EAM (force field) gives Fe8PtPdCo2 (C2/m, no. 12) (remark: without LO-TO splitting) a top zone-centre optical mode of 322 cm⁻¹.

rVV10 gives C20H17N3O3 (P1, no. 1) (P = 1 GPa) a V/N of 9.0 Å3/atom. As measured, C20H17N3O3 (P1) at ambient pressure has a volume of 10.45 Å³/atom (293 K, diffraction).

DFT (LDA) predicts that Al2Ni2LaMg (P-3m1, no. 164) (fixed MgLaNi2Ga2 cell) has a mean density of states in a window of roughly ±0.2 eV centred on E_F of 0.655 states/eV per atom.

DFT (LDA) predicts that Al4BP5 (R3m, no. 160) has a calculated E_gap of 1.08 eV.

hybrid DFT (HSE06) predicts that SnSmO (P4/nmm, no. 129) has a calculated E_gap of 0.00 eV.

DFT (r2SCAN) predicts that GaScO3 (P63/mmc, no. 194) (fixed ScInO3 cell) has an electron band mass of 0.27 m_0.

LAK gives α-Ti (P63/mmc, no. 194) ((11-20) biaxial strain, ε = -0.5%) a mean density of states in a window of roughly ±0.2 eV centred on E_F of 0.813 states/eV per atom and an average Fermi velocity of 3.296 10⁵ m/s.

DFT (r2SCAN) predicts that Zr4YO10 (I4/m, no. 87) has a V/N of 11.4 Å3/atom.

DFT (r2SCAN) predicts that ZrCuLa3S7 (P63, no. 173) ((10-10) biaxial strain, ε = +2.4%) has an electron band mass of 1.01 m_0.

DFT (LDA) gives AlCuPt (Imma, no. 74) a mean density of states in a window of roughly ±0.2 eV centred on E_F of 0.372 states/eV per atom.

hybrid DFT (HSE06) gives Ti3Cu2O8 (C2/m, no. 12) a largest on-site spin moment of 0.749 μB.

BEEF-vdW predicts that ZrCaN2 (R-3m, no. 166) (remark: without LO-TO splitting) has a top zone-centre optical mode of 591 cm⁻¹.